At the PBEsol, harmonic level, K2 Na1 P1 [Cmcm, no. 63] (element: Na) shows a wavenumber of the softest Γ-point optical mode from DFT-PBEsol (negative when imaginary) of 54 cm⁻¹, a highest zone-centre vibrational frequency in PBEsol neglecting LO–TO splitting of 292 cm⁻¹, a PBEsol-calculated frequency of the lowest-lying cell-doubling phonon (negative for an unstable mode) of 37 cm⁻¹, a most negative phonon frequency (PBEsol, 0 if no imaginary modes) of 0 cm⁻¹, a PBEsol highest phonon frequency ω_max of 302 cm⁻¹ and a PBEsol mean phonon frequency ⟨ω⟩ of 118 cm⁻¹. According to r2SCAN+rVV10, Hf2Cl7 [C2] has a min. optical phonon freq. of 38 cm⁻¹ and a top of the phonon spectrum at Γ with the LO–TO correction applied of 381 cm⁻¹. According to DFT (r2SCAN), Au4 Si2 Y1 [Cmmm, no. 65] has an E_f of -0.47 eV/atom. At the DFT (r2SCAN) level, Sc1 Zr1 [P-6m2, no. 187] shows a crystal density of 4.72 g/cm3, a formation energy with respect to competing phases of 33 meV per atom, a cohesive energy E_c of 4.83 eV/atom and a DOS at the Fermi level of 1.26 per eV per atom. According to Boltzmann equation in r2SCAN+rVV10, Bi1 Pb1 S4 Tm1 [Pnma, no. 62] (temperature: 300) has an average κ_L at room temperature (BTE, r2SCAN) of 1.00 W/mK, a lowest directional κ_L at room temperature (r2SCAN, phonon BTE) of 0.64 W/mK, a max/min LTC anisotropy at room temperature (DFT-r2SCAN + BTE) of 2.39, a mean relative phonon linewidth at room temperature (dispersion-corrected r2SCAN) of 4.5 % and a proportion of κ_lat due to interband phonon tunnelling at room temperature (r2SCAN with vdW interactions) of 21 %. According to DFT (r2SCAN), Ag1 Li1 Se1 [F-43m, no. 216] has a net spin moment of 0.00 μB/atom. According to DFT (r2SCAN), Li1 O3 W1 [Pm-3m, no. 221] has a spin polarization of the current (negative for minority spin) of 0.0 %, a smallest principal plasma frequency of 5.43 eV, a largest principal plasma frequency of 5.43 eV, a resistivity × mean free path (ρλ) of 13.7 10⁻¹⁶ Ω m², a (ρλ)_min (best transport axis) of 13.7 10⁻¹⁶ Ω m² and a resistivity–mean free path product along the least favorable axis of 13.7 10⁻¹⁶ Ω m². At the DFT (r2SCAN) level, YTiSi [P4/nmm] shows a bulk elastic modulus of 94 GPa. At the r2SCAN+rVV10 level, I1 La1 O4 [P2_1/c, no. 14] shows a calculated direct gap E_g^dir of 2.69 eV and a calculated E_gap with SO coupling of 2.42 eV. According to r2SCAN+U+rVV10, manganese dibromide [I-42d, no. 122] has a minimum VB1–VB2 splitting over states near the VBM of 0.00 eV, a minimum eigenvalue of the hole effective-mass tensor of 3.91 m_0, a highest hole effective mass in any crystal direction of 3.98 m_0 and an energy separation between the highest and second-highest valence bands at the VBM k-point of 0.09 eV. According to DFT (PBEsol), Ga2 Ir1 Pa1 [Cmcm, no. 63] has a spin polarization of the current (negative for minority spin) of 0.0 %. According to DFT (PBEsol), Hf4CN2S2 [P-3m1] has a mean atomic volume of 14.4 Å3/atom. At the hybrid DFT (HSE06) level, As4 Be1 Sn2 Zn1 [I-4, no. 82] shows a calculated bandgap energy of 1.15 eV. According to DFT (r2SCAN), Ta2VN3 [P-62m] has a crystal density of 11.64 g/cm3, a cohesive energy E_c of 7.14 eV/atom and a DOS at the Fermi level of 0.183 per eV per atom. When V2O5 (Pmmn) is measured, the volume is 12.65 Å³/atom (diffraction). At the r2SCAN+rVV10 level, zeta-vanadia shows a mean atomic volume of 12.2 Å3/atom. At the hybrid DFT (HSE06) level, PbGe2S3 [Ama2] shows a calculated direct gap E_g^dir of 1.27 eV.